Computed values

Crystal, Space group, Case, Theory, Result, lab value
TiMoGe2, P4mm, -, GGA-PBEsol, elastic constant C13 107.2 GPa; elastic constant C33 353.1 GPa; elastic constant C44 74.82 GPa; Drude plasma energy (mean over directions) 5.065 eV; Drude plasma energy (in the basal plane) 5.856 eV; Drude plasma energy (along c) 2.894 eV, -
TaCoNiAl, P4mm, -, r²SCAN, elastic constant C13 157.3 GPa; elastic constant C33 318.0 GPa; elastic constant C44 137.5 GPa; Poisson's ratio (Hill average) 0.293; longitudinal speed of sound in a polycrystal 5.680 km/s; transverse speed of sound in a polycrystal 3.071 km/s, -
NaTiS2, R-3m, -, GGA-PBEsol, elastic constant C13 40.24 GPa; elastic constant C33 111.8 GPa; elastic constant C44 40.99 GPa; Poisson's ratio (Hill average) 0.242; longitudinal speed of sound in a polycrystal 6.219 km/s; transverse speed of sound in a polycrystal 3.628 km/s, -
BeZnSeTe, P3m1, -, GGA-PBEsol, elastic constant C13 31.36 GPa; elastic constant C33 138.3 GPa; elastic constant C44 27.26 GPa; Poisson's ratio (Hill average) 0.273; longitudinal speed of sound in a polycrystal 4.534 km/s; transverse speed of sound in a polycrystal 2.534 km/s, -
rutile-type SiO2, -, -, GGA-PBEsol, elastic constant C13 186.4 GPa; elastic constant C33 715.4 GPa; elastic constant C44 239.4 GPa; Poisson's ratio (Hill average) 0.210; longitudinal speed of sound in a polycrystal 11.63 km/s; transverse speed of sound in a polycrystal 7.044 km/s, "C13 192 GPa (single crystal, Brillouin scattering), C33 775 GPa (stishovite, Brillouin scattering), C44 252 GPa (stishovite (rutile structure), 298 K), Poisson's ratio 0.204 (ultrasonic sound velocities), longitudinal speed of sound 11.9 km/s (stishovite), transverse speed of sound 7.36 km/s (stishovite, 298 K, isotropic average from elastic moduli)"
wurtzite ZnO, -, biaxially strained by -1% in the (0001) plane, GGA-PBEsol, "elastic constant C13 118.0 GPa; elastic constant C33 236.2 GPa; elastic constant C44 33.35 GPa; energy relative to the unstrained cell 2.043 meV/atom; mean in-plane stress, positive in tension -2.111 GPa; Poisson's ratio (Hill average) 0.384", "unstrained ZnO (P63mc): C33 210.6 GPa (bulk), Poisson's ratio 0.345 (isotropic average of measured elastic constants); unstrained ZnO (hexagonal (6mm), P63mc): C44 42.5 GPa (single crystal); unstrained ZnO (zincite, P63mc): C13 105.1 GPa (single crystal, 298 K)"
GeC, R-3m, +1.2% uniaxial strain along [0001], GGA-PBEsol, "elastic constant C13 27.76 GPa; elastic constant C33 389.7 GPa; elastic constant C44 95.97 GPa; energy relative to the unstrained cell 2.145 meV/atom; uniaxial stress, positive in tension 4.844 GPa; Poisson's ratio (Hill average) 0.169", -
TiAlRu2, P4/mmm, -, GGA-PBEsol, elastic constant C13 149.3 GPa; elastic constant C33 388.7 GPa; elastic constant C44 84.75 GPa; Poisson's ratio (Hill average) 0.300; longitudinal speed of sound in a polycrystal 6.609 km/s; transverse speed of sound in a polycrystal 3.531 km/s, -
ScAlN2, P-4m2, -, GGA-PBEsol, elastic constant C13 143.7 GPa; elastic constant C33 227.0 GPa; elastic constant C44 70.94 GPa; Poisson's ratio (Hill average) 0.345; longitudinal speed of sound in a polycrystal 8.553 km/s; transverse speed of sound in a polycrystal 4.163 km/s, -
AuAg2Sn, P-6m2, -, GGA-PBEsol, elastic constant C13 82.76 GPa; elastic constant C33 150.1 GPa; elastic constant C44 9.14 GPa; Drude plasma energy (mean over directions) 8.254 eV; Drude plasma energy (in the basal plane) 8.654 eV; Drude plasma energy (along c) 7.388 eV, -
L10 NbIr, -, -, DFT-LDA, elastic constant C13 228.8 GPa; elastic constant C33 479.2 GPa; elastic constant C44 155.1 GPa; Poisson's ratio (Hill average) 0.321; longitudinal speed of sound in a polycrystal 5.401 km/s; transverse speed of sound in a polycrystal 2.772 km/s, -
WIr2Al, P4/mmm, -, GGA-PBEsol, elastic constant C13 206.9 GPa; elastic constant C33 417.8 GPa; elastic constant C44 203.4 GPa; Drude plasma energy (mean over directions) 5.784 eV; Drude plasma energy (in the basal plane) 5.755 eV; Drude plasma energy (along c) 5.841 eV, -